## Ba4B11O20F (space group Cmc21)
BEEF-vdW results
heat of formation: -2.71 eV per atom

## GdNi (space group Cmcm)
vdW-DF3-opt2 results
heat of formation: -0.45 eV per atom
expt.: formation enthalpy -0.314 eV/atom (powder, direct synthesis calorimetry)

## Fe2Ge3 (space group P-4c2)
HSEsol results
spin moment per Fe atom: 2.53 μB

## L12 FeNi3 (space group Pm-3m)
PBEsol results
heat of formation: -0.07 eV per atom

## tetragonal BiBrO (space group P4/nmm)
HSE06, corrected for spin-orbit coupling results
heat of formation: -0.95 eV per atom
expt.: formation enthalpy -297 kJ/mol

## GdCd4O(BO3)3 (space group Cm)
HSE06 results
heat of formation: -2.09 eV per atom

## hexagonal AlO3Y (space group P6_3/mmc)
revPBE+D3 results
mean atomic volume: 11.8 Å³ per atom
expt.: volume 12.34 Å³/atom (diffraction)

## NaCl-type SSr
HSEsol results
remark: of the electrons alone, at long wavelengths
refraction index: 2.08
n_max − n_min: 0.000
expt.: refractive index 2.11 (at 590 nm)